Computed values

Within r2SCAN meta-GGA, the (103) surface of CaNi2B2 in I4/mmm (no spin) is found to have an E_surf of 1.29 J/m2.
ReAlSi in I4mm was studied in r2SCAN meta-GGA, where its average volume per atom equals 13.4 Å3/atom.
TiNb₂SnH₂ in Ama2 was studied in r2SCAN+rVV10, where its crystal density equals 7.60 g/cm³, its decomposition energy (negative if stable) equals 19 meV per atom, its atomisation energy per atom equals 4.83 eV atom⁻¹ and its D(EF) equals 0.32 per eV per atom.
The (10-11) surface of V6C2N in P-31m was studied in r2SCAN meta-GGA, where its E_surf equals 3.00 J/m2.
a hole in zircon HfSiO4 at strains of +1% and −3% was studied in our DFT code (PBEsol+U), where its polaron self-trapping energy equals 0.499 eV, its hopping barrier equals 0.447 eV and its optical depth of the localised level equals 2.13 eV.
Within PET-MAD, on structures that it relaxed and DFT didn't, the (11-21) facet of LaIrIn in P-62m (remark: on the LaIr side of (11−21), nearest to Ir and La) is found to have an activation energy for dissociative chemisorption of N₂(g) (ML potential energies and geometries) of 1.09 eV, a ΔE‡(N₂* dissociation, MLIP//MLIP) of 1.58 eV and a transition-state energy for N₂ dissociation (MLIP energies and geometries) of 1.09 eV.
Within our DFT code (PBEsol), Si: the Si(001) surface with 1 B, 2 Cl and 3 Si added, structure f34f25 is found to have a total energy change from the initial state of -0.38 eV.
Within r2SCAN meta-GGA, Na₂(BH₄)(NH₂) in Pmma is found to have an average volume per atom of 10.1 Å3/atom.
Pt₆P in P4/mmm was studied in r2SCAN meta-GGA, where its net magnetic moment μ equals 0.00 μB per atom.
Within r2SCAN meta-GGA, a H interstitial in Mg₂Pt in I4/mcm is found to have a binding energy Eb of one inserted H atom of -0.13 eV, a ΔV on adding one H atom of -0.4 Å3 and a change in total magnetic moment of the cell on adding one H atom of 0.00 Bohr magnetons.
Within rev-vdW-DF2, Cs₂HgF₄ in I4/mmm is found to have a computed bandgap of 1.96 eV.
TiAuAl2 in P4/mmm was studied in GGA-PBEsol, where its formation energy equals -0.54 eV atom⁻¹.
Within r2SCAN meta-GGA, GdRu₂GeC in Cmcm is found to have a crystal density of 9.38 g/cm³, an atomisation energy per atom of 6.15 eV atom⁻¹ and a D(EF) of 0.48 per eV per atom.
KLi₅Nb₆O₁₂ in P-3m1 was studied in r2SCAN meta-GGA, where its formation energy equals -2.56 eV atom⁻¹.
Within HSE06 hybrid DFT, PbThTe₃ in Pnma is found to have a computed min. direct gap of 1.76 eV.
Ca₃Si₄ in Immm was studied in r2SCAN meta-GGA, where its crystal density equals 2.47 g/cm³, its decomposition energy (negative if stable) equals 26 meV per atom, its atomisation energy per atom equals 4.07 eV atom⁻¹ and its D(EF) equals 0.47 per eV per atom.
RbNaTl₂OBr₂ in Imm2 was studied in rev-vdW-DF2, where its crystal density equals 5.05 g/cm³.
The (101) facet of Cs₂PdBr₄ in P4₂/mnm was studied in r2SCAN+rVV10, where its E_surf equals 0.14 J/m2.
CuAu3 in Pm-3m was studied in GGA-PBE, where its average volume per atom equals 16.6 Å3/atom. Measurements on CuAu3 (Pm-3m) find a volume of 15.58 Å³/atom (diffraction).
Within HSE06 hybrid DFT, Rb₂Pd(NO₂)₂Cl₂ in Cmce is found to have a net magnetic moment μ of 0.00 μB per atom.
Within r2SCAN meta-GGA, NiPtSi in P-62m is found to have an average volume per atom of 12.6 Å3/atom.
Within VASP (PBEsol), (P, Cl) co-doped ZnTe–1% ZnSe (10^19.85 cm⁻³ P, 10^16 cm⁻³ Cl) grown at 475 °C and anion share 0.45 is found to have a log₁₀ of the valence-band hole concentration in cm⁻³ of 19.85, an EA − EV of 0.0453 eV, a decimal logarithm of the solubility in atoms per cubic centimetre of 19.15 and a dopant supersaturation of 0.227 eV.
Within r2SCAN meta-GGA, MgCN₂ in P6₃/mmc is found to have a net magnetic moment μ of 0.00 μB per atom.
Within r2SCAN meta-GGA, Pd₂SnGe in P2₁/m is found to have a formation energy of -0.45 eV atom⁻¹.